DFT results

1. TiTaRe4 (F-43m, no. 216): rev-vdW-DF2 (remark: doubtful: it includes the strain energy of another functional's geometry) formation energy -0.1 eV/atom
2. C4H5N3Se5 (P-1): HSE06+D3(BJ) theoretical E_g^dir 1.975 eV
3. silver aluminum ditelluride (Cm, no. 8): WC theoretical bandgap energy 0.0 eV [expt.: AgAlTe2 (I-42d): band gap 2.3 eV]
4. HfPt2Ni (I4/mmm): HISS theoretical bandgap energy 0.0 eV
5. In2AlN3 (P-3m1, no. 164): PET-OMAD-S (machine-learned potential) volume 11 Å³/atom
6. La2Y3ScS9 (P3m1, no. 156): MS1 directionally averaged hole effective mass (harmonic mean) 0.656 m₀
7. MgAuSb (P63/mmc): sX-LDA near-Fermi-level density of states (DOS, window half-width ≈ 0.2 eV) 0.218 states/eV per atom
8. Au5Pd (P4/mmm, no. 123): DFT (PBEsol) near-Fermi-level density of states (DOS, window half-width ≈ 0.2 eV) 0.338 states/eV per atom, modulus of rigidity (Hill average) 30.04 GPa, Hill-averaged Young's modulus 85.37 GPa, stiffness matrix element C11 215.3 GPa, stiffness matrix element C12 151.6 GPa, stiffness matrix element C13 172.2 GPa
9. auric chloride (P21/c, no. 14): r²SCAN+D3(BJ) theoretical E_g^dir 1.479 eV
10. tungstia (R-3c, no. 167): PET-MAD-S 1.6 (machine-learned potential) incompressibility 51 GPa [expt.: WO3 (P21/c): bulk modulus 27 GPa]
11. carbon bisulfide (Cmce, no. 64), (001) plane strained biaxially by -2.4%: r²SCAN+D3(BJ) volume 25 Å³/atom
12. Sc2TaCo (Imm2, no. 44), (010) plane strained biaxially by +2%: HSEsol volume 18 Å³/atom
13. C4H7BrINTe2 (Cc, no. 9): r2SCAN meta-GGA formation energy -0.1 eV/atom
14. BaMg2AgSi (I4mm): PET-OMAD-S (machine-learned potential) stiffness matrix element C44 26.71 GPa, Poisson's ratio (Hill) 0.264, v_L (polycrystal) 4.165 km s⁻¹, speed of sound (shear waves, polycrystal) 2.358 km s⁻¹, Debye temperature from elastic constants 268.8 K
15. Fe6Ga2N (P4/mmm, no. 123), (001) plane strained biaxially by +2.4%: SevenNet-l3i5 (machine-learned potential) elastic strain energy 6.901 meV/atom, half-trace of the in-plane stress tensor (compression negative) 3.820 GPa
16. BaPd5 (P6/mmm, no. 191): r2SCAN meta-GGA volume 19 Å³/atom